DFT results

IrCu3 [C2/m, #12] by GGA-PBEsol => mean distance from the Ir site to its 12 nearest neighbours 2.590 Å
SrSc2HfO6 [Imm2, #44] by LAK => computed smallest direct gap 4.637 eV
RuCoNi2Al5 [Pmm2], at 16 GPa by SevenNet-0 (machine-learned potential) => volume 13 Å³ per atom
HfZrVN3 [Imm2, #44], biaxially strained by +1% in the (001) plane by GGA-PBEsol => density of states within about 0.2 eV of the Fermi level 0.465 states/eV per atom, spin polarisation near the Fermi level 20.94 %, largest spin moment on one atom 1.199 μB, energy relative to the unstrained cell 3.100 meV/atom, mean in-plane stress, positive in tension 4.821 GPa
ordered W0.5Mo0.5O3 [P42_12, #90] by GGA-PBE (remark: doubtful: the gap is so narrow that the bands may be inverted) => hole mass (harmonic mean over directions) 1.737 m_e
Y2OTe2 [P-6m2, #187], uniaxial [0001] strain of -2% by SevenNet-0+D3(BJ) (machine-learned potential) => energy relative to the unstrained cell 4.667 meV/atom, uniaxial stress, positive in tension -2.834 GPa
Eu3Pt7B2 [R-3m, #166] by PBE+U => lattice constant a 5.611 Å, lattice constant c 23.19 Å; vs expt.: a = 5.548, c = 22.896 Å (293 K, diffraction)
Fe2PtPdNi8 [Pm], -3% uniaxial strain along [001] by GGA-PBE => density of states within about 0.4 eV of the Fermi level 1.087 states/eV per atom, spin polarisation near the Fermi level -55.37 %, largest spin moment on one atom 2.942 μB, energy relative to the unstrained cell 6.047 meV/atom, uniaxial stress, positive in tension -5.095 GPa
ordered PtGe0.125Si0.875 [Cm, #8], biaxially strained by -0.5% in the (010) plane by GGA-PBE => longest distance from Ge to its first shell of neighbours 2.935 Å, strain normal to the (010) plane 0.577 %
elemental selenium (Se) [P3_121, #152], +2.4% equibiaxial strain in (0001), other strain components zero by PBE+D3(BJ) => mean distance to the nearest neighbour 2.436 Å, shortest distance from Se to its first shell of neighbours 2.436 Å, longest distance from Se to its first shell of neighbours 2.436 Å
Pr2Co14Al3 [R-3m, #166] by GGA-PBE => formation energy -0.1 eV per atom
LuAlTa2O8 [P2, #3] by GGA-PBE => hole mass (harmonic mean over directions) 1.928 m_e
LiHTa2O6 [R3] by AM05 => computed band gap 3.3 eV
Te2SO9 [Cmmm] by GGA-PBEsol (remark: doubtful) => density of states within about 0.4 eV of the Fermi level 0.256 states/eV per atom
SrSnBr4 [P4/nmm] by LDA => hole mass (harmonic mean over directions) 1.006 m_e
ZrTiNbN3 [P3m1, #156], [11-20]–[0001] shear strain: +1.8% by rev-vdW-DF2 => density of states within about 0.2 eV of the Fermi level 0.396 states/eV per atom